DFT results

DFT (r2SCAN) run on Re7Ni9 [I4/mmm] finished: shear modulus = 113 GPa, Young's modulus = 299 GPa
DFT (r2SCAN) run on ZnV2O6 [No. 60] finished: shear modulus = 61 GPa, Young's modulus = 163 GPa
r²SCAN+rVV10 run on Tl2MgSnTe4 [I-42m] finished: shear modulus = 15 GPa, Young's modulus = 37 GPa
DFT (r2SCAN) run on Y8P3S4 [No. 12] finished: shear modulus = 58 GPa, Young's modulus = 142 GPa
DFT (r2SCAN) run on NaLi2Ag2 [P4/mmm] finished: shear modulus = 10 GPa, Young's modulus = 26 GPa
DFT (r2SCAN) run on La5As4S [No. 71] finished: shear modulus = 44 GPa, Young's modulus = 109 GPa
DFT (r2SCAN) run on Sc2MgN [No. 194] finished: shear modulus = 39 GPa, Young's modulus = 101 GPa
r²SCAN+rVV10 run on NaYMo2O8 [No. 82] finished: shear modulus = 41 GPa, Young's modulus = 108 GPa
DFT (r2SCAN) run on Li2ZnMnF6 [No. 148] finished: shear modulus = 33 GPa, Young's modulus = 88 GPa
r²SCAN+rVV10 run on calcite-type MgCO3 finished: shear modulus = 74 GPa, Young's modulus = 185 GPa; vs expt.: shear modulus = 67.93 GPa (calcite type, 298 K, Hill average from measured single-crystal stiffnesses, ultrasonic pulse), Young's modulus = 169.7 GPa (magnesite)
DFT (r2SCAN) run on zircon-type HfSiO4 finished: shear modulus = 114 GPa, Young's modulus = 296 GPa; vs expt.: Young's modulus = 297 GPa (powder, nanoindentation)
DFT (r2SCAN) run on Pu6In2C [No. 225] finished: shear modulus = 38 GPa, Young's modulus = 95 GPa
DFT (r2SCAN) run on rock-salt BaTe finished: shear modulus = 18 GPa, Young's modulus = 45 GPa
r²SCAN+rVV10 run on Ga2SeS [Pnma] finished: shear modulus = 20 GPa, Young's modulus = 51 GPa
DFT (r2SCAN) run on Ti3P [P42/n] finished: shear modulus = 87 GPa, Young's modulus = 220 GPa
DFT (r2SCAN) run on Ti4N5 [No. 87] finished: shear modulus = 169 GPa, Young's modulus = 409 GPa